DFT results

Ti10SrBa9O30 (P4) by HSE06+D3 → enthalpy of formation -3.35 eV per atom
rock-salt KF by PBE0 → calculated energy gap 8.89 eV; vs experiment: band gap = 11.0 eV (NaCl structure, approximate value)
α-Bi2O3 (P21/c) by LDA → volume per atom 15.7 Å³ per atom; vs experiment: volume = 16.51 Å³/atom (diffraction)
barringerite (Fe2P) by revTPSS → cell length a 5.736 Å, c 3.381 Å; vs experiment: a = 5.865, c = 3.456 Å (Fe2P type)